First-principles data

Zn2PdMg (Fm-3m, cubic)
functional: r2SCAN
atomic volume: 15 Å^3/atom

Zr3Te4S2 (P3m1, trigonal)
functional: r2SCAN+D4
atomic volume: 29 Å^3/atom

HfZrSe2S4 (Pm)
functional: r2SCAN+rVV10
atomic volume: 22 Å^3/atom

Al9Ga3V4 (Pmm2, orthorhombic)
functional: r2SCAN
atomic volume: 14 Å^3/atom

AlLa2SiH3 (Amm2, orthorhombic)
functional: r2SCAN
atomic volume: 16 Å^3/atom

InZnKBrCl3 (Pnma, orthorhombic)
functional: r2SCAN
atomic volume: 31 Å^3/atom

CuSi2P3 (Imm2)
functional: r2SCAN
atomic volume: 18 Å^3/atom

Bi5Ca2Sb (P4/mmm, tetragonal)
functional: r2SCAN
atomic volume: 30 Å^3/atom

AlCu4Li (F-43m, cubic)
functional: r2SCAN
atomic volume: 13 Å^3/atom

CsWO3(OH) (P21/c)
functional: PBEsol
atomic volume: 15 Å^3/atom

AuTi2N (P63/mmc, hexagonal)
functional: r2SCAN+rVV10
atomic volume: 13 Å^3/atom

NbZrGe (I4/mmm, tetragonal)
functional: r2SCAN
atomic volume: 19 Å^3/atom

CuGe2P3 (Cc)
functional: r2SCAN+rVV10
atomic volume: 19 Å^3/atom

KNa2BP2 (C2/m)
functional: r2SCANh
atomic volume: 25 Å^3/atom

Ir3Mg2Si (Cmcm, orthorhombic), without spin polarization
functional: r2SCAN
atomic volume: 15 Å^3/atom

Cs2LiYCl6 (P-3m1)
functional: r2SCAN+rVV10
atomic volume: 29 Å^3/atom
lab value: Cs2LiYCl6 (Fm-3m): volume = 28.82 Å³/atom (diffraction)